Task: estimate the DFT-PBE result for SrPt2As2 [P4/nmm].
Answer: a 4.544 Å, unit-cell edge length c 9.948 Å, calculated density 10.15 g cm⁻³, average nearest-neighbour interatomic distance 2.715 Å, minimum first-shell distance around As 2.521 Å and maximum first-shell As–neighbour separation r_max 2.603 Å

Q: What does PBE+D3(BJ) give for MoHf2SnS8 [P3m1]?
A: The a is 3.528 Å, the unit-cell edge length c is 22.86 Å, the calculated density is 5.582 g cm⁻³, the average nearest-neighbour interatomic distance is 2.515 Å, the minimum first-shell distance around Sn is 2.545 Å and the maximum first-shell Sn–neighbour separation r_max is 2.545 Å.

Experiment gives ZnCu2GeTe4 (stannite, I-42m) at ambient pressure a density of 6.067 g/cm³ (300 K, X-ray). Experiment gives ZnCu2GeTe4 (I-42m) at ambient pressure a = 5.99 Å (powder).
Task: estimate the DFT-PBEsol result for stannite ZnCu2GeTe4 (under an applied pressure of 4 GPa).
Answer: a 5.877 Å, unit-cell edge length c 11.65 Å, calculated density 6.402 g cm⁻³ and average nearest-neighbour interatomic distance 2.511 Å

Task: estimate the rev-vdW-DF2 result for Ge2SSe [Pmn21] (+1.6% equibiaxial strain in (010)).
Answer: a 3.847 Å, length of lattice vector b 10.69 Å, unit-cell edge length c 4.423 Å, calculated density 4.679 g cm⁻³, average nearest-neighbour interatomic distance 2.520 Å and minimum first-shell distance around Se 2.595 Å

Task: estimate the DFT-PBE result for Bi2AlGa [P3m1].
Answer: a 4.543 Å, unit-cell edge length c 7.471 Å, calculated density 6.399 g cm⁻³ and average nearest-neighbour interatomic distance 2.785 Å

Experimentally, Ta2O5 (C2/c) has a = 12.785, b = 4.854, c = 5.528 Å (X-ray powder diffraction, on the paper's own axes). Experimentally, Ta2O5 (β (orthorhombic)) has a density of 8.18 g/cm³ (296 K).
Task: estimate the DFT-r2SCAN result for B-Ta2O5 [C2/c].
Answer: a 12.85 Å, length of lattice vector b 4.873 Å, unit-cell edge length c 5.542 Å, calculated density 8.713 g cm⁻³, average nearest-neighbour interatomic distance 1.896 Å and β (conventional cell) 103.8 °

Q: What does DFT-PBEsol give for Sn2GeSiO8 [Cmmm] (+0.75% uniaxial strain along [010])?
A: The a is 6.367 Å, the length of lattice vector b is 6.540 Å, the unit-cell edge length c is 6.009 Å, the calculated density is 6.187 g cm⁻³, the average nearest-neighbour interatomic distance is 1.866 Å and the minimum first-shell distance around Sn is 2.023 Å.

Task: estimate the DFT-r2SCAN result for TaZrHf2Si4 [Pmmm] (under an applied pressure of 12 GPa).
Answer: a 3.735 Å, length of lattice vector b 4.532 Å, unit-cell edge length c 7.472 Å, calculated density 9.735 g cm⁻³ and average nearest-neighbour interatomic distance 2.636 Å

Task: estimate the DFT-PBE result for AlScN2 [R-3m] (+1.2% equibiaxial strain in (10-10)).
Answer: a 3.043 Å, unit-cell edge length c 30.14 Å, calculated density 4.085 g cm⁻³, average nearest-neighbour interatomic distance 2.128 Å, minimum first-shell distance around Al 2.077 Å and maximum first-shell Al–neighbour separation r_max 2.141 Å

Q: What does DFT-PBEsol give for ZnCdO2 [P3m1]?
A: The a is 3.373 Å, the unit-cell edge length c is 5.630 Å, the calculated density is 6.279 g cm⁻³ and the average nearest-neighbour interatomic distance is 2.016 Å.

Measurements on CdGeP2 (I-42d) find a = 5.74 Å and a density of 4.48 g/cm³ (chalcopyrite).
Task: estimate the DFT-PBEsol result for chalcopyrite CdGeP2 [I-42d].
Answer: a 5.718 Å, unit-cell edge length c 10.84 Å, calculated density 4.627 g cm⁻³ and average nearest-neighbour interatomic distance 2.387 Å

Q: What does DFT-PBE give for a two-dimensional structure of BiSbIBr5?
A: The a is 7.301 Å, the length of lattice vector b is 7.406 Å, the average nearest-neighbour interatomic distance is 2.876 Å, the thickness d from the bottommost to the topmost atom is 3.553 Å, the minimum first-shell distance around Sb is 2.819 Å and the maximum first-shell Sb–neighbour separation r_max is 3.049 Å.

As measured, unstrained V2MgO4 (magnesiocoulsonite, Fd-3m) has a density of 4.31 g/cm³.
Q: What does DFT-PBEsol give for V2MgO4 [I41/amd] (+0.5% equibiaxial strain in (001))?
A: The a is 5.877 Å, the unit-cell edge length c is 8.381 Å, the calculated density is 4.365 g cm⁻³, the average nearest-neighbour interatomic distance is 1.959 Å, the minimum first-shell distance around V is 2.000 Å and the maximum first-shell V–neighbour separation r_max is 2.022 Å.

Q: What does DFT-PBE give for Ga4NAs3 [Cmmm] (under an applied pressure of 4 GPa)?
A: The a is 7.481 Å, the length of lattice vector b is 10.14 Å, the unit-cell edge length c is 3.473 Å, the calculated density is 6.526 g cm⁻³, the average nearest-neighbour interatomic distance is 2.423 Å and the minimum first-shell distance around Ga is 2.273 Å.

Q: What does DFT-PBE give for Sc2AlN3 [I4/mmm]?
A: The a is 3.125 Å, the unit-cell edge length c is 13.07 Å, the calculated density is 4.135 g cm⁻³, the average nearest-neighbour interatomic distance is 2.103 Å, the minimum first-shell distance around N is 2.083 Å and the maximum first-shell N–neighbour separation r_max is 2.327 Å.

Q: What does DFT-PBEsol give for Ni6CoMn [P4/mmm] (uniaxial strain ε = -2% along [001])?
A: The a is 3.513 Å, the unit-cell edge length c is 6.863 Å, the calculated density is 9.138 g cm⁻³, the average nearest-neighbour interatomic distance is 2.442 Å, the minimum first-shell distance around Co is 2.428 Å and the maximum first-shell Co–neighbour separation r_max is 2.484 Å.

When HfC (Fm-3m) is measured, a = 4.635 Å and the density is 12.67 g/cm³ (rock salt, theoretical density).
Task: estimate the DFT-PBE result for B1 HfC.
Answer: a 4.647 Å, calculated density 12.61 g cm⁻³ and average nearest-neighbour interatomic distance 2.323 Å

Task: estimate the PBE+U result for AlFe4Gd [P6/mmm].
Answer: a 8.893 Å and unit-cell edge length c 3.957 Å

Task: estimate the DFT-PBEsol result for Ga3P2Sb [I-4m2] (-3% equibiaxial strain in (110)).
Answer: a 4.000 Å, unit-cell edge length c 16.45 Å, calculated density 4.963 g cm⁻³, average nearest-neighbour interatomic distance 2.397 Å, minimum first-shell distance around Ga 2.367 Å and maximum first-shell Ga–neighbour separation r_max 2.551 Å

In the lab, unstrained MoN (hexagonal) shows a density of 9.2 g/cm³ (298 K). In the lab, unstrained MoN (hexagonal, N superlattice, P63mc) shows a = 5.725, c = 5.608 Å.
Task: estimate the DFT-r2SCAN result for δ3-MoN (-0.8% equibiaxial strain in (0001)).
Answer: a 5.703 Å, unit-cell edge length c 5.667 Å, calculated density 9.151 g cm⁻³, average nearest-neighbour interatomic distance 2.140 Å, minimum first-shell distance around Mo 2.124 Å and maximum first-shell Mo–neighbour separation r_max 2.220 Å

Q: What does DFT-PBE give for ZnCdMgO3 [Imm2] (uniaxial strain ε = -1.5% along [100])?
A: The a is 3.322 Å, the length of lattice vector b is 3.375 Å, the unit-cell edge length c is 14.61 Å, the calculated density is 5.070 g cm⁻³, the average nearest-neighbour interatomic distance is 2.037 Å and the minimum first-shell distance around O is 1.990 Å.

Experimentally, unstrained CsTiBr3 (P63/mmc) has a = 7.656, c = 6.357 Å (diffraction).
Q: What does DFT-PBE give for CsTiBr3 [P63/mmc] (+2% uniaxial strain along [1-100])?
A: The a is 8.088 Å, the unit-cell edge length c is 6.002 Å, the calculated density is 4.160 g cm⁻³, the average nearest-neighbour interatomic distance is 2.914 Å, the minimum first-shell distance around Cs is 3.838 Å and the maximum first-shell Cs–neighbour separation r_max is 4.058 Å.

Q: What does PBE+D3(BJ) give for W3MoS8 [P-6m2]?
A: The a is 3.152 Å, the unit-cell edge length c is 24.23 Å, the calculated density is 7.199 g cm⁻³, the average nearest-neighbour interatomic distance is 2.405 Å, the minimum first-shell distance around Mo is 2.399 Å and the maximum first-shell Mo–neighbour separation r_max is 2.399 Å.

Task: estimate the DFT-PBEsol result for ZrHfSe4 [R-3m] (-3% equibiaxial strain in (0001)).
Answer: a 4.799 Å, unit-cell edge length c 18.71 Å, calculated density 7.816 g cm⁻³, average nearest-neighbour interatomic distance 2.681 Å, minimum first-shell distance around Hf 2.651 Å and maximum first-shell Hf–neighbour separation r_max 2.801 Å

Task: estimate the DFT-PBE result for GaBBi2 [P3m1].
Answer: a 4.188 Å, unit-cell edge length c 7.101 Å, calculated density 7.676 g cm⁻³, average nearest-neighbour interatomic distance 2.509 Å, minimum first-shell distance around Ga 2.689 Å and maximum first-shell Ga–neighbour separation r_max 2.780 Å

Q: What does r²SCAN+D3(BJ) give for Pt2Se3Te [P-3m1] (-1% equibiaxial strain in (0001))?
A: The a is 3.785 Å, the unit-cell edge length c is 20.91 Å, the calculated density is 9.665 g cm⁻³, the average nearest-neighbour interatomic distance is 2.557 Å, the minimum first-shell distance around Pt is 2.526 Å and the maximum first-shell Pt–neighbour separation r_max is 2.645 Å.

Task: estimate the DFT-r2SCAN result for MoVO5 [I4mm].
Answer: a 5.073 Å, unit-cell edge length c 8.900 Å, calculated density 3.290 g cm⁻³ and average nearest-neighbour interatomic distance 1.809 Å

Task: estimate the DFT-r2SCAN result for NbV2TiSi8 [Pmm2] (-1% equibiaxial strain in (001)).
Answer: a 3.428 Å, length of lattice vector b 3.520 Å, unit-cell edge length c 13.50 Å, calculated density 4.764 g cm⁻³, average nearest-neighbour interatomic distance 2.458 Å and minimum first-shell distance around Si 2.370 Å

Q: What does DFT-PBEsol give for TiHfPb2O6 [Pmm2] (uniaxial strain ε = -2% along [010])?
A: The a is 4.024 Å, the length of lattice vector b is 7.776 Å, the unit-cell edge length c is 4.233 Å, the calculated density is 9.236 g cm⁻³, the average nearest-neighbour interatomic distance is 2.034 Å and the minimum first-shell distance around Ti is 1.770 Å.

Q: What does DFT-PBE give for Pt4Co2Ge3 [Amm2] (+1% biaxial strain in the (001) plane)?
A: The a is 3.712 Å, the length of lattice vector b is 11.02 Å, the unit-cell edge length c is 6.461 Å, the calculated density is 14.02 g cm⁻³, the average nearest-neighbour interatomic distance is 2.445 Å and the minimum first-shell distance around Ge is 2.385 Å.

Q: What does DFT-PBEsol give for Cd3S2Se [P2/m]?
A: The a is 6.726 Å, the length of lattice vector b is 3.873 Å, the unit-cell edge length c is 9.510 Å, the calculated density is 6.439 g cm⁻³, the average nearest-neighbour interatomic distance is 2.717 Å and the β (conventional cell) is 90.00 °.

Task: estimate the DFT-PBE result for CrW3NbN5 [P3m1] (-1.5% equibiaxial strain in (0001)).
Answer: a 2.829 Å, unit-cell edge length c 14.26 Å, calculated density 12.87 g cm⁻³, average nearest-neighbour interatomic distance 2.147 Å, minimum first-shell distance around W 2.146 Å and maximum first-shell W–neighbour separation r_max 2.223 Å